Computed values

ZrHf3O8 (space group P-43m, #215) by PBE (remark: without LO-TO splitting) -> highest-frequency Γ mode without LO–TO splitting 710 cm-1
CdGeCS (space group Pmm2, #25) by PET-MAD-S 1.6 (machine-learned potential) (remark: without LO-TO splitting) -> highest-frequency Γ mode without LO–TO splitting 709 cm-1
GaInSe2, ultrathin sheet, +2.25% biaxial strain in its plane by LDA (remark: without LO-TO splitting) -> highest-frequency Γ mode without LO–TO splitting 264 cm-1
TiZrHf2Si4 (space group Pmm2, #25) by PET-OMat-S (machine-learned potential) (remark: without LO-TO splitting) -> highest-frequency Γ mode without LO–TO splitting 359 cm-1
rutile titanium dioxide by PBE (remark: without LO-TO splitting) -> highest-frequency Γ mode without LO–TO splitting 769 cm-1; vs experiment: highest zone-centre phonon = 826 cm⁻¹ (rutile, Raman)
InSc2YN4 (space group I4/mmm, #139) by optB88-vdW (remark: without LO-TO splitting) -> highest-frequency Γ mode without LO–TO splitting 536 cm-1
WSi3C4 (space group P3m1, #156) by PET-MAD-S 1.6 (machine-learned potential) (remark: without LO-TO splitting) -> highest-frequency Γ mode without LO–TO splitting 861 cm-1
Ga2FeGd (space group Cmmm, #65) by PET-OMat-S (machine-learned potential) (remark: without LO-TO splitting) -> highest-frequency Γ mode without LO–TO splitting 293 cm-1
Sn3In3Lu2 (space group Pmm2, #25) by PET-OMAD-S (machine-learned potential) (remark: without LO-TO splitting) -> highest-frequency Γ mode without LO–TO splitting 137 cm-1
B2 nickel monoaluminide (space group Pm-3m, #221) by PBE (remark: without LO-TO splitting) -> highest-frequency Γ mode without LO–TO splitting 290 cm-1
NbZrSi2 (space group Pmmm, #47), at 5 GPa by PBEsol (remark: without LO-TO splitting) -> highest-frequency Γ mode without LO–TO splitting 407 cm-1
VSi2 (space group I4/mmm), on the lattice of MoSi2 by PBEsol (remark: without LO-TO splitting) -> highest-frequency Γ mode without LO–TO splitting 376 cm-1
3C-SiC (space group F-43m), -1.5% uniaxial strain along [001] by PBE (remark: without LO-TO splitting) -> highest-frequency Γ mode without LO–TO splitting 782 cm-1; vs experiment: unstrained SiC (3C (zinc blende), F-43m): highest zone-centre phonon = 797.5 cm⁻¹ (292 K, FTIR reflectance)
hafnium oxide (space group P42/nmc, #137), at 12 GPa by PBEsol (remark: without LO-TO splitting) -> highest-frequency Γ mode without LO–TO splitting 714 cm-1; vs experiment: HfO2 (P21/c) at ambient pressure: highest zone-centre phonon = 773 cm⁻¹ (Raman scattering)
Al3Pt2 (space group P-3m1, #164), -1.6% biaxial strain in the (0001) plane by MEAM (force field) (remark: without LO-TO splitting) -> highest-frequency Γ mode without LO–TO splitting 440 cm-1
wurtzite GaAs (space group P63mc) by PBE (remark: without LO-TO splitting) -> highest-frequency Γ mode without LO–TO splitting 255 cm-1; vs experiment: GaAs (P63mc): highest zone-centre phonon = 267 cm⁻¹ (nanostructure, Raman scattering at room temperature)